Simulation summary

r2SCANh run on Ba2Sr2GeTe2 (Fdd2) finished: calculated least direct gap = 1.47 eV, calculated band gap with spin-orbit coupling = 1.44 eV, density = 4.93 g/cm³, energy above competing phases = 72 meV/atom
HSE06 hybrid DFT run on LiBaP (P4/nmm) finished: calculated least direct gap = 0.84 eV, calculated band gap with spin-orbit coupling = 0.78 eV, density = 3.97 g/cm³, energy above competing phases = -40 meV/atom
HSE06 hybrid DFT run on Rb3MnRh2Sn4O14 (P-1) finished: calculated least direct gap = 3.23 eV
HSE06 hybrid DFT run on Ga2Li3N3 (R-3m) finished: calculated least direct gap = 2.76 eV, calculated band gap with spin-orbit coupling = 2.75 eV, density = 4.40 g/cm³, energy above competing phases = 94 meV/atom
HSE06 hybrid DFT run on hafnium silicate (HfSiO4) (I4_1/amd) finished: calculated least direct gap = 7.61 eV, density = 6.94 g/cm³, energy above competing phases = -22 meV/atom; vs experimental value: density = 7 g/cm³ (hafnon, zircon type)
HSE06 hybrid DFT run on strontium hafnate (SrHfO3) (Pnma) finished: calculated least direct gap = 5.87 eV, calculated band gap with spin-orbit coupling = 5.76 eV; vs experimental value: SrHfO3 (Pnma): band gap = 6.1 eV (film, spectroscopic ellipsometry)
HSE06 hybrid DFT run on IMg2P (Pna2_1) finished: calculated least direct gap = 3.06 eV, calculated band gap with spin-orbit coupling = 2.99 eV, density = 2.83 g/cm³, energy above competing phases = 138 meV/atom
HSE06 hybrid DFT run on CuGdKO6W (P2_1) finished: calculated least direct gap = 3.67 eV, density = 6.73 g/cm³, energy above competing phases = 49 meV/atom
HSE06 hybrid DFT run on Mg4VO5 (R-3m) finished: calculated least direct gap = 3.44 eV
HSE06 hybrid DFT run on ScTaO4 (P21/c) finished: calculated least direct gap = 4.75 eV, calculated band gap with spin-orbit coupling = 4.74 eV
HSE06 hybrid DFT run on AlCuSe4Zn2 (I-42m) finished: calculated least direct gap = 2.25 eV
HSE06 hybrid DFT run on Ga2GeLi2O8Ti (R3) finished: calculated least direct gap = 5.61 eV, calculated band gap with spin-orbit coupling = 5.61 eV
HSE06 hybrid DFT run on Mo4O16SnZn3 (Cm) finished: calculated least direct gap = 2.54 eV, calculated band gap with spin-orbit coupling = 2.44 eV
HSE06 hybrid DFT run on CdCu2SSe3Sn (Cm) finished: calculated least direct gap = 0.76 eV
HSE06 hybrid DFT run on γ-tristrontium tungstate finished: calculated least direct gap = 4.60 eV
HSE06 hybrid DFT run on BiCsK2O3 (P2_13) finished: calculated least direct gap = 4.59 eV, density = 4.77 g/cm³